Calculated properties

Q: What does rSCAN give for a sheet of HfSnS4 (space group C2/m) (3 layers)?
A: The electron affinity is 6.38 eV.

Q: What does DFT (PBEsol) give for a (110) slab of rock-salt CaSe (space group #225) (10.5 Å thick film)?
A: The electron affinity is 2.66 eV.
When CaSe (Fm-3m) is measured, the electron affinity is 2.32 eV (temperature dependence of conductivity and thermionic emission).

Q: What does DFT (PBEsol) give for a (0001) slab of 4H-Ge (hydrogen-terminated film, 13.4 Å thick)?
A: The electron affinity is 4.11 eV.

Q: What does DFT-LDA give for substitutional phosphorus on the oxygen site (P_O) (site 1 of 3) in a sheet of MoO₃ (4.17% P doping) (remark: doubtful)?
A: The electron affinity is 7.28 eV.

Q: What does DFT (PBEsol) give for a free-standing 2D crystal of NbSe₂Br₂ (space group #2) (2L)?
A: The electron affinity is 4.23 eV.

Task: estimate the DFT (PBE) result for a (112̄0) slab of GeSi₂ (space group #164) (hydrogen-terminated film, 7.8 Å thick).
Answer: electron affinity 3.46 eV

Task: estimate the DFT (PBE) result for a (112̄0) slab of LiNbO3-type MgSiO₃ (4.9 Å thick film).
Answer: electron affinity 3.09 eV

Task: estimate the DFT-LDA result for a (110) slab of tetragonal SiS₂ (space group #122) (13.3 Å thick film).
Answer: electron affinity 4.59 eV

Q: What does r2SCAN meta-GGA give for a (110) slab of rock-salt SrO (9.0 Å thick film)?
A: The electron affinity is 1.04 eV.
In experiments on SrO (Fm-3m), the electron affinity is 1 eV.

Task: estimate the HSE06@PBE result for a free-standing 2D crystal of 1T-HfS₂ (1 layer thick).
Answer: electron affinity 4.76 eV

Task: estimate the r²SCAN+rVV10 result for a (112̄0) slab of CdPbTe₂ (space group #166) (9.0 Å thick film).
Answer: electron affinity 4.18 eV

Task: estimate the DFT (PBE) result for a (010) slab of BiSI (space group #62) (4.2 Å thick film).
Answer: electron affinity 4.44 eV
Experimentally, BiSI (Pnma) has an electron affinity of 4.3 eV (film, nanostructure, UPS ionisation energy minus optical gap).